First-principles data

Q: What does HSE06 hybrid DFT give for LiNaPb$_{2}$BrCl$_{5}$ in #1?
A: The calculated bandgap is 4.56 eV.

Task: estimate the r2SCAN meta-GGA result for a (1 0 0)-oriented surface of InGa$_{2}$P$_{2}$Sb in #44 (8.1 Å film).
Answer: ionization potential 4.95 eV

Q: What does r2SCAN meta-GGA give for Vac$_{\mathrm{Rh}}^{×}$ (4-fold site) in LaRh$_{6}$Si$_{3}$Sb in #187 (33-atom cell)?
A: The mean radial shift ⟨Δr⟩ of the defect's first neighbours (negative if inward) is 0.010 Å and the maximum displacement of a host atom from its unrelaxed position is 0.177 Å.

Task: estimate the r2SCAN meta-GGA result for Y$_{2}$Ag$_{2}$S$_{2}$TeSe in #1.
Answer: enthalpy of formation -1.41 eV/atom

Task: estimate the DFT-LDA result for Pd$_{\mathrm{In}}$ in D019 Ti$_{3}$In (1 in 6) (remark: doubtful: it includes the strain energy of another functional's geometry).
Answer: ΔE$_{sub}$ 0.27 eV

Experimentally, LiCN (Pnma) has a volume of 17.69 Å³/atom (diffraction).
Task: estimate the r2SCAN meta-GGA result for LiCN in #62.
Answer: cell volume per atom 17.6 Å^3/atom

Task: estimate the DFT (PBEsol) result for a (11-20)-oriented surface of ZnGaAsS in #160 (17.6 Å film).
Answer: E$_{surf}$ 0.56 J m⁻²

Q: What does DFT (PBEsol) give for Te$_{\mathrm{I}}$ in SrCaNI in #186 (1 in 8) (remark: doubtful: the moment doesn't fit the electron count, so bands are partly filled on this k-mesh)?
A: The total spin moment per cell is 0.556 μ_B and the largest atomic spin magnetic moment is 0.204 μ_B.

Task: estimate the r²SCAN+SOC result for Vac$_{\mathrm{Mo}}^{×}$ (site 1 of 2) in TaWMo$_{2}$N$_{4}$ in #5 (24-atom cell, from the pure elements).
Answer: formation energy -1.55 eV

Q: What does HSE12 give for a (1 0 0)-oriented surface of Pd$_{5}$Au in #12 (9.0 Å film)?
A: The calculated bandgap is 0.00 eV.

Q: What does DFT-LDA give for Sb substituting for Mo (3-fold site) in MoVS3Te in P3m1 (1 in 6)?
A: The N(E) within ~0.4 eV of E$_{F}$ is 0.508 states/eV per atom, the spin polarization P close to the Fermi level is -15.17 %, the total spin moment per cell is 3.852 μ_B and the largest atomic spin magnetic moment is 0.676 μ_B.

Q: What does r²SCAN+rVV10 give for Cu3Pd5Sn3 in Cm (remark: doubtful: the cell and its end members may not have kept one structure)?
A: The mixing energy relative to Pd$_{8}$Sn$_{3}$ and Cu$_{8}$Sn$_{3}$ in the C2/m structure is -44.85 meV atom⁻¹.

Task: estimate the HSEsol result for Ti$_{5}$MoSe$_{8}$ in #6 (middle pair) (remark: doubtful: it includes the strain energy of another functional's geometry).
Answer: pair binding energy (negative = bound) -0.055 eV

Task: estimate the PET-MAD-S 1.6 (machine-learned potential) result for a (1 1 0)-oriented surface of Rb$_{2}$TaF$_{2}$Br$_{4}$ in #12 (11.9 Å film).
Answer: E$_{surf}$ 0.08 J m⁻²

Task: estimate the r2SCAN meta-GGA result for La$_{2}$CoCuO$_{6}$ in #148 (remark: doubtful).
Answer: enthalpy of formation -2.41 eV/atom

Q: What does MACE-MPA-0 (machine-learned potential) give for Co$_{4}$PtNi$_{2}$ in #160?
A: The bulk modulus K is 202 GPa.

Task: estimate the DFT (PBEsol) result for W$_{\mathrm{Ni}}^{×}$ in WMoRuNi in #47 (32-atom cell).
Answer: N(E) within ~0.4 eV of E$_{F}$ 0.720 states/eV per atom

Q: What does r²SCAN+rVV10 give for a sheet of TlCuSe in P4/nmm (1 layer)?
A: The enthalpy of formation is -0.22 eV/atom.

Task: estimate the r²SCAN+rVV10 result for Vac$_{\mathrm{Al}}^{×}$ in Fe$_{4}$AlSi$_{3}$ in #123 (32-atom cell, from the pure elements) (remark: doubtful: it includes the strain energy of another functional's geometry).
Answer: formation energy 3.15 eV

Q: What does DFT (PBEsol) give for Ga$_{3}$BN$_{2}$P$_{2}$ in #156?
A: The lowest zone-center optical phonon frequency (negative if imaginary) is 68.72 cm-1.

Q: What does HSEsol give for a (1 0 0)-oriented surface of Ba$_{2}$Au$_{2}$Sn in #71 (4.8 Å film) (remark: doubtful: it includes the strain energy of another functional's geometry)?
A: The E$_{surf}$ is 0.57 J m⁻².

Q: What does HSE06 hybrid DFT give for a neutral Li-on-Re antisite in Li2ReO3 in R-3c (48-atom cell) (remark: doubtful: the run may have ended in a false, metastable or unconverged electronic or spin state)?
A: The N(E) within ~0.4 eV of E$_{F}$ is 0.006 states/eV per atom and the total spin moment per cell is 10 μ_B.

Task: estimate the DFT (PBEsol) result for YIr$_{2}$GaSi in #129.
Answer: N(E) within ~0.4 eV of E$_{F}$ 0.510 states/eV per atom

Task: estimate the optPBE-vdW result for a (1 1 0)-oriented surface of Pt$_{4}$NiCu$_{5}$ in #12 (10.9 Å film).
Answer: net magnetization 0.07 μB/atom